First-principles data

With HSE06, we obtain for Ba4AuO (I41/a) a calculated electronic band gap of 0.0 eV. Calculations on LaPdPtGe2 (P4/nmm) with r2SCAN yield a modulus of rigidity (G) of 45.4 GPa, a modulus of elasticity in tension of 122 GPa, a negative ratio of transverse to axial strain of 0.34, a D_calc of 9.99 g/cm^3, a bulk modulus B of 129 GPa and a Ranganathan–Ostoja-Starzewski anisotropy index of 0.44. With r2SCAN, we obtain for IrFe₃Ti₄ (#123) a calculated electronic band gap of 0.0 eV. Measurements on SrSn2Se4 (Fdd2) find a volume of 28.99 Å³/atom (293 K, diffraction). Calculations on SrSn2Se4 (I222) with r2SCAN+rVV10 yield an average volume per atom of 29 A^3/atom. With r2SCAN, we obtain for PtCuLa₄Ba₂O₁₀ (#65) a bulk-to-shear modulus ratio of 2.34, a vl of 5.12 km s⁻¹, a transverse wave speed cT of 2.67 km s⁻¹, an average sound speed v_avg of 2.99 km s⁻¹, a Debye temp. of 357 K and an amorphous limit of the lattice thermal conductivity of 0.94 W/mK. With r2SCAN+U, we obtain for Ti₄CdCu₃O₁₂ (#204) an antiferromagnetic-to-paramagnetic transition temperature of 15 K, a mean-field ordering temperature of 18 K, a Curie-Weiss temperature θCW of -7.1 K, a magnon bandwidth of 14 meV and a maximum magnon velocity v_max of 4.1 km s⁻¹. Calculations on HfSc₂Ag₂S₆ (#162) with r2SCAN yield an ab-plane effective electron mass of 0.57 m_e and an effective electron mass in the c direction of 0.92 m_e. Calculations on AlPt₄Sr₂Ge₃ (#115) with r2SCAN yield an unscreened intraband plasma energy of 4.43 eV, an unscreened plasma energy (minimum over polarisation directions) of 2.58 eV, a first (lowest) plasmon energy of 14.32 eV, a −ε′/ε″ (633 nm) of 0.68, an αs (opaque sample) of 36 % and a luminous transmittance of a 10 nm thick film of 38 %. Calculations on Au₂PdRhBa₆ (#146) with r2SCAN yield a C15 of -0.7 GPa. With r2SCAN, we obtain for AlFeMn₂ (#47) an imaginary part of the dielectric constant due to interband transitions at 3 eV of 14 and an imaginary part of the dielectric constant due to interband transitions at 5 eV of 7.4. Calculations on FeSeS (#14) with HSE06 yield a calculated minimum vertical gap between the valence and conduction bands of 2.37 eV and a calculated band gap including spin-orbit coupling of 1.85 eV. Calculations on BiAuPd₆Ba₂ (#148) with r2SCAN yield a ⟨ε2^inter⟩ (800–2500 nm) of 35. With r2SCAN, we obtain for Bi₂GdO₄At (#123) an average atomic basin volume of gadolinium from Bader analysis of 14.1 Å³, an average atomic basin volume of bismuth from Bader analysis of 20.9 Å³, an average atomic basin volume of oxygen from Bader analysis of 13.8 Å³ and an average atomic basin volume of astatine from Bader analysis of 43.0 Å³. With HSE06, we obtain for AgCs₂Sb (#63) a calculated electronic band gap of 1.7 eV. Calculations on C₇H₉CuIN (#15) with r2SCAN with spin–orbit coupling yield a valence-band spin splitting of 0.00 meV, a valence-band linear Rashba/Dresselhaus spin-splitting coefficient of 0.00 eV Å, a spin-orbit-induced spin splitting in the conduction band of 0.00 meV and a conduction-band spin-splitting coefficient α of 0.00 eV Å. Calculations on PdMnCaAs₂ (#119) with r2SCAN yield a CIE L* of 69, an a* value of 3, a CIELAB b* (+ yellow, − blue) of -1 and a chroma C* of 3. With r2SCAN, we obtain for SrAt₂·2H₂O (#15) an E_form of -1.3 eV atom⁻¹. With r2SCAN+rVV10, we obtain for InBeLiBr₄ (#11) an electron m* at 6° relative to the c axis of 0.69 m_e, an electron effective mass along the b axis of 0.76 m_e and a me* (6° from a*) of 5.0 m_e. Calculations on ReAm₂O₅ (#87) with r2SCAN yield an n-type DOS effective mass of 3.7 m_e, a CB effective density of states at 300 K of 1.8e+20 per cm³, a splitting between the lowest CB and the next like-spin CB of 0.04 eV, an effective mass of a hole (m*h) of 13 m_e, a hole density-of-states effective mass of 14 m_e and an effective density of states at the valence band edge at 300 K of 1.3e+21 per cm³. Calculations on Ag₃SrSe₃ (#148) with r2SCAN+rVV10 yield an average atomic basin volume of silver from Bader analysis of 21.0 Å³, an average atomic basin volume of strontium from Bader analysis of 18.8 Å³ and an average atomic basin volume of selenium from Bader analysis of 30.9 Å³. Calculations on YbCd2 (P63/mmc) with r2SCAN yield a C11 of 92.8 GPa, a C12 of 33.5 GPa, a C13 of 28.8 GPa, a C33 of 102 GPa and a C44 of 26.8 GPa. With r2SCAN, we obtain for CrNbB₄ (#191) an optical absorption per unit volume of a small spherical particle in water between 400 and 700 nm of 14 μm²/μm³ and an optical absorption per unit volume of a small spherical particle in water between 700 and 1350 nm of 3.9 μm²/μm³. With r2SCAN+U, we obtain for VTaCa₂O₆ (#2) a C44 of 84.8 GPa, a C55 of 85.1 GPa, a C66 of 126 GPa, a C14 of 10.9 GPa, a C15 of -6.5 GPa and a C16 of 4.8 GPa. With r2SCAN, we obtain for dibarium germanate (Ba₂GeO₄) (#14) an EFG Vzz (Ge) of 2.69 ×10²¹ V/m², an EFG asymmetry parameter η at the Ge site of 0.54, a Ge quadrupolar coupling constant CQ (absolute value) of 12.7 MHz and a highest Ge NQR frequency of 2.07 MHz. Calculations on Ir₂Nb₂La (#139) with r2SCAN yield an E_form of -0.6 eV atom⁻¹. With r2SCAN+U shifted to the HSE06 gap, we obtain for Ti₇MnCaSr₇O₂₄ (#160) a refractive index n (λ → ∞) of 2.22, an optical permittivity ε_opt of 4.93, a refractive index n (λ = 589 nm) of 2.31, a long-wavelength birefringence of 0.000, a birefringence value (Δn) at λ = 589 nm of 0.000 and a Vd of 18. With r2SCAN, we obtain for SnIn₂Ir₂RuY₃ (#38) an imaginary part of the dielectric constant due to interband transitions at 0.5 eV of 84, an imaginary part of the dielectric constant due to interband transitions at 0.75 eV of 64, an imaginary part of the dielectric constant due to interband transitions at 1 eV of 32, an imaginary part of the dielectric constant due to interband transitions at 1.25 eV of 24, an imaginary part of the dielectric constant due to interband transitions at 1.5 eV of 23 and an imaginary part of the dielectric constant due to interband transitions at 2 eV of 16. Calculations on YZrAs2 (P4/mmm) with r2SCAN yield a calculated electronic band gap of 0.0 eV. With r2SCAN, we obtain for Fe₄Mn₂GeSi (#115) an imaginary part of the dielectric constant due to interband transitions at 3 eV of 14 and an imaginary part of the dielectric constant due to interband transitions at 5 eV of 8.0. Calculations on calcium chromite (CaCr₂O₄) (#63) with r2SCAN+U shifted to the HSE06 gap yield an index of refraction along a at a wavelength of 589 nm of 2.18, an index of refraction for b-polarized light (589 nm) of 2.15 and a refractive index nc at 589 nm of 2.16. With r2SCAN+rVV10, we obtain for alpha-platinic oxide (#164) a CBM effective mass of 0.95 m_e. With r2SCAN with spin–orbit coupling, we obtain for AgZn2InS4 (I-42m) a valence-band spin splitting of 0.00 meV and a spin-orbit-induced spin splitting in the conduction band of 0.00 meV.